DFT results

r²SCAN+U+rVV10 predicts that Ni$_{2}$TiRe$_{2}$TeO$_{14}$ (space group #146) has a bulk elastic modulus of 55 GPa. r²SCAN+rVV10 predicts that the OsAsSe (001) surface (space group #14) has a WF of 4.90 eV. r²SCAN+U predicts that elpasolite Cs$_{2}$KCrF$_{6}$ has a mean surface energy of the equilibrium morphology of 0.41 J m⁻², a dominant facet family's share of the equilibrium crystal shape (ECS) area of 41 %, a flatness of the Wulff polyhedron of 1, an elongation of the Wulff shape of 1, a degree of sphericity of the equilibrium crystal habit of 0.96 and a formation energy ΔE$_{f}$ for a 5 nm crystallite of -3.095 eV per atom. DFT (r2SCAN) predicts that ZnGa$_{3}$Ge$_{2}$As$_{3}$Te (space group #164) has a volume per atom of 23.9 Å3/atom. DFT (r2SCAN) gives a (001) slab of vanadium silicide (V$_{5}$Si$_{14}$) (space group #5) a surface energy γ of 0.57 J m⁻². DFT (r2SCAN) gives a (110) slab of hafnium titanium oxide (HfTi$_{4}$O$_{10}$) (space group #113) a r2SCAN energy change on adsorption of CH$_{4}$ without dissociation of -0.37 eV. DFT (r2SCAN) gives Al2SiO2N2 (space group P4122) an E$_{form}$ of -2.13 eV per atom. PBE0 gives LiBa$_{7}$Ca$_{8}$(O$_{2}$)$_{16}$ (space group #1) a ρ of 4.20 g/cm3 and an energy relative to competing phases of 65 meV per atom. DFT (r2SCAN) gives the (100) surface of CaYAlO4 (space group I4mm) an ionization energy of 5.00 eV. r²SCAN+U predicts that titanium rhenium oxide (Ti$_{3}$Re$_{2}$O$_{10}$) (space group #136) has a bulk elastic modulus of 244 GPa. DFT (r2SCAN) predicts that CaYAlTiO6 (space group P-1) has a ρ of 4.68 g/cm3, an energy relative to competing phases of 8 meV per atom and an energy of cohesion of 6.69 eV per atom. a hybrid's calculation of manganese's light (HSE06 ΔSCF on r²SCAN+U's structure, scaled to measurement) predicts that barium magnesium fluoride (Ba$_{2}$MgF$_{6}$) (space group #139) has a Mn²⁺ photoluminescence (PL) energy of 1.98 eV. r²SCANh gives Mg14NiSn16SiP32 (space group P1) a theoretical band gap of 0.94 eV. DFT (r2SCAN) gives the neutral V$_\text{Ga}$ defect in Lu$_{2}$AgGa intermetallic (space group #225) (Ga-rich) a formation energy of 2.54 eV. DFT (r2SCAN) predicts that indium aluminum oxide (In$_{3}$AlO$_{6}$) (space group #33) has a ρ of 6.23 g/cm3, an energy relative to competing phases of 68 meV per atom and an energy of cohesion of 4.92 eV per atom. r²SCAN+rVV10 predicts that Ga$_{3}$Sb$_{2}$P (space group #9) has a ρ of 5.29 g/cm3 and an energy of cohesion of 3.32 eV per atom. DFT (r2SCAN) gives BiZn$_{6}$Al$_{6}$Ir$_{5}$O$_{24}$ (space group #164) a bulk elastic modulus of 179 GPa. DFT (r2SCAN) gives a (110) slab of barium ruthenium oxide (Ba$_{3}$Ru$_{2}$O$_{9}$) (space group #63) a surface energy γ of 0.44 J m⁻². DFT (r2SCAN) gives the (213) surface of Rh2PtIn3 (space group Immm) (slab: large) a ΔE_H* (r2SCAN) of -0.41 eV, a ΔE_S* (r2SCAN) of -1.33 eV and a r2SCAN-calculated ΔΔE_ads(H − S) of 0.92 eV. DFT (r2SCAN) gives KSc$_{8}$Zr$_{12}$C$_{16}$S$_{2}$Cl$_{6}$ (space group #12) a ρ of 4.36 g/cm3, an energy relative to competing phases of 64 meV per atom, an energy of cohesion of 6.58 eV per atom and an electronic DOS g(E$_{F}$) of 0.13 per eV per atom. r²SCAN+rVV10 gives cesium bismuth telluride (CsBiTe$_{2}$) (space group #194) a modulus of rigidity of 15 GPa and a Young's modulus (Y) of 39 GPa. DFT (r2SCAN) predicts that potassium copper oxide (KCu$_{3}$O$_{4}$) (space group #123) has a bulk elastic modulus of 61 GPa. r²SCAN+rVV10 predicts that cesium calcium fluoride (Cs$_{3}$Ca$_{2}$F$_{7}$) (space group #139) has an E$_{form}$ of -3.44 eV per atom. r²SCAN+rVV10 gives K3Y5Bi4Se2 (space group R-3m) a net spin moment of 0.00 μB/atom. a learned potential, on slabs that it relaxed and DFT didn't gives CaCuSb (space group P4/nmm) a weighted surface energy ⟨γ⟩ from the Wulff construction (slabs optimised with an ML potential, not with DFT) of 0.73 J m⁻², an area fraction of the dominant facet family in the Wulff shape (MLIP-relaxed slabs, no DFT relaxation) of 57 %, an equilibrium crystal shape (ECS) flatness (slabs relaxed by ML potential, not DFT) of 1.39, an equilibrium morphology elongation (slabs optimised with an ML potential, not with DFT) of 1 and a Wulff particle sphericity Ψ (surface slabs relaxed by a machine-learning force field, not DFT) of 0.89. DFT (r2SCAN) gives a (211) slab of potassium gallium oxide (KGa$_{3}$O$_{5}$) (space group #33) (remark: may be polar) a surface energy γ of 1.01 J m⁻². DFT (r2SCAN) gives NaCo2PtGeO8 (space group C2/m) an E$_{form}$ of -1.31 eV per atom. r²SCAN+rVV10 gives NaLiAc2O2Te2 (space group P4/nmm) a ρ of 6.65 g/cm3, an energy relative to competing phases of 28 meV per atom and an energy of cohesion of 5.13 eV per atom. r²SCAN+rVV10 predicts that NiSeS (space group Pmn21) has an E$_{form}$ of -0.37 eV per atom. DFT (r2SCAN) predicts that Fe$_{10}$Pt$_{17}$Al$_{3}$ intermetallic (space group #5) has a net spin moment of 1.20 μB/atom. r²SCAN+rVV10 predicts that the (001) surface of NbIrPt6B (space group P4/mcc) has a surface energy γ of 1.90 J m⁻². DFT (r2SCAN) gives Sc$_{5}$ON$_{4}$ (space group #87) an E$_{form}$ of -2.46 eV per atom.